Calculated properties

With r²SCAN, we obtain for tetragonal TaNbO₅ in No. 107 a computed energy band gap of 1.7 eV.

With HSE06@PBE, we obtain for rutile-type silicon dioxide (-1.2% uniaxial strain along [110]) a computed energy band gap of 7.6 eV. In experiments on unstrained SiO2 (P42/mnm), the optical gap is 8.75 eV (single crystal, 290 K, optical absorption threshold).

With r²SCAN, we obtain for trigonal ordered In₀.₅Ga₀.₅Sb in No. 156 a computed energy band gap of 0.0 eV. Experimentally, In0.5Ga0.5Sb (alloy, F-43m) has a band gap of 0.34 eV.

Calculations on a sheet of WMoS2Se2 (+2.25% biaxial strain in its plane) with HSE06@PBE yield a computed energy band gap of 1.9 eV.